DFT results

Task: estimate the SevenNet-l3i5 (machine-learned potential) result for IrPtNi₃Al₅ (No. 99) (biaxial ε∥ = +2.4%, (001) plane).
Answer: average volume per atom 13.1 Å^3/atom

Q: What does DFT (r2SCAN) give for face-centered cubic Ir (biaxial ε∥ = -3%, (110) plane)?
A: The average volume per atom is 13.7 Å^3/atom.
In experiments on unstrained Ir (Fm-3m), the volume is 14.15 Å³/atom (diffraction).

Task: estimate the SevenNet-l3i5 (machine-learned potential) result for CaAu₂Sn₇ (No. 139) ([001] axis strained uniaxially by +1.5%).
Answer: average volume per atom 26.9 Å^3/atom

Task: estimate the DFT (r2SCAN) result for HfCuIr₂Co₂Al₂ (No. 115) (biaxial ε∥ = -3%, (001) plane).
Answer: average volume per atom 13.1 Å^3/atom

Q: What does PET-MAD-S 1.6 (machine-learned potential) give for Nb₂VN₃ (No. 155) ([11̄00] axis strained uniaxially by +2.4%)?
A: The average volume per atom is 10.4 Å^3/atom.

Q: What does hybrid DFT (HSE06) give for BaC2 (C2/m)?
A: The average volume per atom is 23.3 Å^3/atom.

Q: What does DFT (PBEsol) give for AgCu₂I₄ (No. 111) (biaxial ε∥ = +1%, (110) plane)?
A: The average volume per atom is 31.5 Å^3/atom.

Q: What does PET-OMAD-S (machine-learned potential) give for TeO₃ (No. 167)?
A: The average volume per atom is 12.2 Å^3/atom.
Experimentally, it has a volume of 11.27 Å³/atom (diffraction).

Q: What does SevenNet-l3i5 (machine-learned potential) give for Zr₆CuSn (No. 200) ([111] axis strained uniaxially by -1%)?
A: The average volume per atom is 21.1 Å^3/atom.

Q: What does DFT (r2SCAN) give for orthorhombic FeB₄?
A: The average volume per atom is 7.1 Å^3/atom.
In experiments on FeB4 (Pnnm), the volume is 7.28 Å³/atom (diffraction).

Q: What does DFT (LDA) give for Na₃LaAs₂ (No. 164)?
A: The average volume per atom is 22.6 Å^3/atom.

Task: estimate the DFT (r2SCAN) result for Zr₄CdC₃ (No. 194).
Answer: average volume per atom 15.8 Å^3/atom

Q: What does rVV10 give for UO₂H₂ (No. 166)?
A: The average volume per atom is 14.9 Å^3/atom.

Task: estimate the r2SCAN+D3(BJ)-ATM result for ilmenite CdSnO₃ ([11̄00] axis strained uniaxially by +2.4%).
Answer: average volume per atom 13.0 Å^3/atom

Task: estimate the DFT (r2SCAN) result for Mg₂Ni₃As (No. 166).
Answer: average volume per atom 13.4 Å^3/atom

Q: What does DFT (PBEsol) give for La₃Al₁₅Si₅O₃₇ (No. 9) (remark: doubtful: the cell isn't fully relaxed)?
A: The average volume per atom is 10.2 Å^3/atom.